Task: estimate the PBEsol result for rutile FeF2 (#136).
Answer: calculated minimum direct band gap 0.65 eV

Task: estimate the PBE0 result for monoclinic BaNd2Ti3O10 (#11) (remark: it relaxed far from the starting structure).
Answer: static relative permittivity 102.0
As measured, BaNd2Ti3O10 (phase not stated) has a static permittivity of 60 (ceramic, at 4.2 GHz).

Task: estimate the revPBE result for BIBO (BiB3O6) (remark: it relaxed far from the starting structure).
Answer: lattice parameter a 6.851 Å, length of lattice vector b 5.765 Å, lattice parameter c 6.800 Å and β angle 103.99 degrees
When BiB3O6 (C2) is measured, a = 7.12, b = 4.995, c = 6.508 Å (four-circle X-ray diffraction, on the paper's own axes).

Q: What does vdW-DF2 give for KSb5S8 (Pc)?
A: The lattice parameter a is 8.758 Å, the length of lattice vector b is 20.377 Å, the lattice parameter c is 12.737 Å and the β angle is 132.27 degrees.

Q: What does vdW-DF2 give for trigonal MgBr2 (#164)?
A: The calculated minimum direct band gap is 3.77 eV.
Experiment gives it a band gap of 8.2 eV.

Q: What does BEEF-vdW give for chalcopyrite CuFeS2 (remark: without LO-TO splitting)?
A: The highest-frequency Γ mode without LO–TO splitting is 343 cm^-1.

Q: What does r²SCAN0 give for monoclinic Na2B8O13 (#14)?
A: The calculated bandgap is 8.46 eV.

Q: What does AM05 give for ilmenite FeTiO3 (#148)?
A: The elastic stiffness constant C33 is 268 GPa, the elastic stiffness constant C44 is 50.3 GPa and the elastic stiffness constant C66 is 77.3 GPa.

Q: What does RPBE give for tetragonal PbO (#129) (remark: it relaxed far from the starting structure; of the electrons alone, at long wavelengths)?
A: The RI is 1.90 and the birefringence is 0.368.
In the lab, it shows a refractive index of 2.61 (litharge) and a size of the birefringence of 0.13 (litharge, at 671 nm, ordinary minus extraordinary index, Li light).

Q: What does AM05 give for pyrite CoS2?
A: The lattice parameter a is 5.377 Å.
When it is measured, a = 5.535 Å (pyrite, powder XRD).

Q: What does HSE06, Reuss's bound, as under hydrostatic pressure give for HoPO4 (I41/amd)?
A: The bulk modulus K is 146 GPa.
In the lab, it shows a bulk modulus of 152 GPa (zircon, single crystal, 300 K, high-pressure single-crystal XRD).

Task: estimate the SCAN result for hexagonal Pd2Ge.
Answer: net spin moment 0.00 μB per atom

Q: What does LAK give for cubic C (#227)?
A: The Γ-point TO mode frequency is 1342 cm^-1 and the LO phonon frequency at Γ is 1342 cm^-1.
In the lab, it shows a zone-centre TO phonon of 1332 cm⁻¹ (diamond, 12C isotope, Raman) and a zone-centre LO phonon of 1332 cm⁻¹ (diamond).

Q: What does rev-vdW-DF2 give for wulfenite (PbMoO4) (#88) (remark: without LO-TO splitting)?
A: The highest-frequency Γ mode without LO–TO splitting is 855 cm^-1.
Experimentally, it has a highest zone-centre phonon of 866 cm⁻¹ (powder, Raman).

Q: What does r2SCAN give for rock-salt HfN (#225)?
A: The bulk modulus K is 292 GPa.
In the lab, it shows a bulk modulus of 306 GPa (rock salt).

Q: What does r2SCAN give for Bi4Ge3O12 (I-43d)?
A: The elastic stiffness constant C33 is 120 GPa, the elastic stiffness constant C44 is 44.0 GPa and the elastic stiffness constant C66 is 44.0 GPa.
Measurements on it find a C44 of 43.6 GPa (single crystal, 298 K).

Q: What does BEEF-vdW, with its ensemble's spread give for trigonal CaI2 (#164)?
A: The E_f is -1.69 eV atom⁻¹.
As measured, it has a formation enthalpy of -533.5 kJ/mol, or -1.843 eV/atom (single crystal, 298 K).

Task: estimate the r2SCAN result for Cr5Ge3 (I4/mcm).
Answer: cohesive energy (E_c) 3.65 eV atom⁻¹

Q: What does vdW-DF2 give for cubic LaIn3 (#221)?
A: The longitudinal wave velocity v_l is 3.05 km s⁻¹, the shear wave velocity is 1.64 km s⁻¹ and the Debye temperature is 174 K.
Experimentally, it has a Debye temperature of 168.5 K (calorimetric, from lattice specific heat above 20 K).

Q: What does HSE06 give for orthorhombic BaSn2S5 (#56)?
A: The calculated minimum direct band gap is 2.71 eV.

Q: What does PBE+D3 give for BaTi5O11 (P21/c)?
A: The lattice parameter a is 7.551 Å, the length of lattice vector b is 14.088 Å, the lattice parameter c is 9.937 Å and the β angle is 130.28 degrees.

Task: estimate the r²SCAN with independent particles and HSE06's gap, where absorption reaches 1 per μm result for gamma-Si3N4 (Fd-3m) (on the r2SCAN structure).
Answer: calculated E_g^opt 5.89 eV
As measured, it has a band gap of 4.85 eV (powder, soft X-ray emission and absorption).

Q: What does HSE06 give for Ta3N5 (Cmcm)?
A: The atomic volume is 12.7 Å3/atom.
As measured, it has a volume of 12.73 Å³/atom (diffraction).

Task: estimate the LDA result for monoclinic LaPO4 (#14).
Answer: calculated bandgap 4.95 eV
In experiments on it, the band gap is 8.7 eV.